Simulation summary

With DFT-PBEsol, we obtain for CaN₆ (calcium nitride) (Fddd) a volume of 13.0 Å3/atom.

Calculations on WNbC₂ (tungsten niobium carbide) (Amm2) (on the lattice of WMoC2) with DFT-r2SCAN yield an electrical resistivity at 300 K of 29.3 micro-ohm cm.

Calculations on Ge₃Te (P4/mmm) with MACE-MPA-0 (machine-learned potential) yield a volume of 23.5 Å3/atom.

Calculations on SrScInSnO₆ (R3) with SOGGA yield a relative permittivity ε_r (electronic contribution, averaged over directions) of 4.457, a long-wavelength refractive index n_∞ averaged over polarisation directions of 2.111 and a birefringence (n_e − n_o) of -0.075.

With GAM, we obtain for NiAs-type AuSn a volume of 25.9 Å3/atom. In the lab, it shows a volume of 22.35 Å³/atom (diffraction).

With DFT-PBEsol, we obtain for Ge5Si3 (Cm) (-1% biaxial strain in the (010) plane) a lowest zone-center optical phonon frequency (negative if imaginary) of 64.91 cm⁻¹.

With PET-OMAD-S (machine-learned potential), we obtain for MgZn4O5 (I4/mmm) (-0.75% biaxial strain in the (100) plane) an energy relative to the unstrained structure of 1.130 meV atom⁻¹ and a direction-averaged in-plane stress σ_ip (positive for tension) of -2.531 GPa.

Calculations on Cs₄Au₂HCl (P2/m) with DFT-HSE06 yield a calculated band gap E_g of 2.92 eV.

With PET-MAD-S 1.6 (machine-learned potential), we obtain for Rb₂LiIrCl₆ (rubidium lithium iridium chloride) (I4/m) (remark: doubtful) a volume of 24.3 Å3/atom.

Calculations on Mo₂MnS₂Se₄ (P3m1) with rVV10 (remark: not the ground state) yield an E_form of -0.56 eV atom⁻¹.

Calculations on NiAs-type PtSn with DFT-r2SCAN yield a lowest zone-center optical phonon frequency (negative if imaginary) of 74.36 cm⁻¹.

Calculations on InBiTa₂O₈ (indium bismuth tantalum oxide) (P1̄) (+0.8% biaxial strain in the (001) plane) with MACE-MPA-0 (machine-learned potential) (remark: without LO-TO splitting) yield a maximum zone-center phonon frequency (no LO-TO splitting) of 833 cm⁻¹.

With DFT-PBEsol, we obtain for Cs₃Ag₂AuCl₆ (cesium silver gold chloride) (C2/m) (remark: doubtful) a harmonic mean of the directional hole effective masses of 3.003 m_0.

With DFT (LDA), we obtain for Mg2NBr (R-3m) a harmonic mean of the directional hole effective masses of 0.543 m_0, a G_Hill of 56.84 GPa, a VRH Young's modulus of 140.3 GPa, a C11 of 217.1 GPa and a C12 of 47.15 GPa.

Calculations on ZrVB4 (Immm) (on the lattice of TaVB4) with HISS yield an average DOS within approximately ±0.2 eV of the Fermi level of 0.246 states/eV per atom.

With LDA+U, we obtain for Gd₃RbTl₂S₆ (gadolinium rubidium thallium sulfide) (C2/m) a net magnetization of 1.75 μ_B/atom.